Calculated properties

Crystal & Space group & Case & observed & Theory & Average volume per atom [Å^3/atom] \\
\hline
Ge2BiSb3Te8 & Cm & -3% uniaxial strain along [010] & - & PBEsol & 29.0 \\
Nb$_{2}$CAs MAX phase & P6$_{3}$/mmc & (0001)-plane biaxial strain: +1.2% & - & PBEsol & 14.2 \\
CaPbTi$_{2}$O$_{6}$ & Imm2 & - & - & SevenNet-0 (machine-learned potential) & 12.1 \\
Ga2NAs & P3m1 & - & - & PBEsol & 16.6 \\
nickel (Ni) & - & - & volume 10.94 Å³/atom (293 K, diffraction) & PBEsol & 10.4 \\
Ba$_{3}$HfZrO$_{7}$ & I4mm & - & - & MACE-MPA-0 (machine-learned potential) & 16.5 \\
GeSi$_{5}$N$_{8}$ & I$\bar{4}$ & uniaxial [110] strain of -1% & - & PBEsol & 9.8 \\
ZrPtGe & F$\bar{4}$3m & under 4 GPa pressure & ZrPtGe (Pnma) at ambient pressure: volume 16.91 Å³/atom (295 K, diffraction) & SCAN & 18.7 \\
RuCoSi4 & P4/mmm & - & - & PBE & 13.9 \\
Hf$_{2}$ZrCr$_{2}$N$_{5}$ & R3m & (0001)-plane biaxial strain: +1% & - & PBEsol & 10.4 \\
SrZn2Ge2 & I4/mmm & -1% uniaxial strain along [100] & - & SevenNet-l3i5 (machine-learned potential) & 21.0 \\
Be$_{3}$CdS$_{2}$Te$_{2}$ & R3m & - & - & MACE-MPA-0 (machine-learned potential) & 21.7 \\